When the (010) AlGa5P6 surface [Cm] (thickness t = 5.8 Å) is calculated with DFT-PBE, the EA is 5.11 eV.

We ran WC on the (010) ZnCd3SSe3 surface [Cm] (thickness t = 4.2 Å) and found that its EA is 3.44 eV.

In the lab, Bi2Te3 (R-3m) shows an electron affinity of 5.2 eV. When a 2D form of bismuth telluride (Bi2Te3) [R-3m] (1L) is calculated with DFT (LDA), the EA is 4.59 eV.

When the (10-10) LiMgP surface [P-62m] (thickness t = 5.7 Å) is calculated with DFT-PBE, the EA is 3.54 eV.

We ran DFT-HSE06 on the (010) TiSc2SiO7 surface [Cm] (thickness t = 13.0 Å) and found that its EA is 1.78 eV.

We ran DFT-PBEsol on the (11-20) surface of Pb2SeTe [R-3m] (4.4 Å film) and found that its EA is 3.52 eV.

When the (100) Ga2InSb3 surface [I-4m2] (thickness t = 4.4 Å) is calculated with PBEsol+D3(BJ), the EA is 3.86 eV.

We ran HSE06@PBE on the (111) surface plane of cubic potassium hexabromoplatinate(IV) (thickness t = 6.1 Å) and found that its EA is 4.53 eV.

We ran DFT-PBEsol on the (100) surface of Ga3PAs2 [Imm2] (7.9 Å film) and found that its EA is 4.11 eV.

We ran r2SCAN+D3(BJ) on a 2D form of ordered AlSe0.5S0.5 [P3m1] (1L) and found that its EA is 3.91 eV.

When the (11-20) CdSiCTe surface [R3m] (thickness t = 3.9 Å) is calculated with DFT (LDA), the EA is 4.25 eV.

Measurements on InSe (layered, R3m) find an electron affinity of 4.45 eV (few layers). When a 2D form of epsilon-indium monoselenide (1L) is calculated with PBE0@PBE, the EA is 3.81 eV.

We ran rev-vdW-DF2 on the (100) Al2InP3 surface [Cmc21] (thickness t = 6.0 Å) and found that its EA is 4.55 eV.

Measurements on SnS2 (P-3m1) find an electron affinity of 4.16 eV (single crystal, 300 K, slight surface contamination, possible band bending, XPS and IPES). When a 2D form of 4H-tin disulfide [P63mc] (1L) is calculated with PBE+D3(BJ), the EA is 5.18 eV.

When a sheet of CdCl2 [R-3m] (1 layer) is calculated with PBEsol+D3, the EA is 4.03 eV.

Experiment gives the (100) surface of Ga2O3 (C2/m) an electron affinity of 4 eV (single crystal, (100) face, photoemission spectroscopy). When the (100) β-gallium oxide surface (thickness t = 18.2 Å) is calculated with DFT-PBE, the EA is 5.05 eV.

We ran DFT (LDA) on the (100) ZnCd2SSe2 surface [I-4m2] (thickness t = 4.2 Å) and found that its EA is 3.88 eV.

We ran HSE06@PBE on the (111) surface plane of stannous fluoride (SnF2) [Fm-3m] (thickness t = 13.4 Å) and found that its EA is 1.73 eV.

Experimentally, GaP (F-43m) has an electron affinity of 4 eV (300 K). When the (10-10) wurtzite gallium phosphide surface [P63mc] (thickness t = 10.0 Å) is calculated with DFT-PBE, the EA is 3.87 eV.

When the (010) AlGa4PAs4 surface [Cm] (thickness t = 6.0 Å) is calculated with DFT-PBEsol, the EA is 4.97 eV.

We ran DFT-PBE on the (001) AlSc2N3 surface [Immm] (thickness t = 9.2 Å) and found that its EA is 2.40 eV.

In the lab, MoTe2 (P63/mmc) shows an electron affinity of 4.14 eV (film, 5.6 nm, UPS valence edge combined with the Tauc gap). We ran HSE06@PBE on a 2D form of hexagonal molybdenum ditelluride (layer count 4) and found that its EA is 3.65 eV.

When the (100) ordered AgBr0.5I0.5 surface [C2/m] (thickness t = 6.4 Å) is calculated with revPBE (remark: doubtful: the cells may differ in a second way, such as a distortion that only some of them made, so their differences needn't come from the stated change), the EA is 4.54 eV.

As measured, MgO (Fm-3m) has an electron affinity of 1 eV. We ran PBE0@PBE on the (110) surface of MgO [Fm-3m] (7.5 Å film) and found that its EA is 2.18 eV.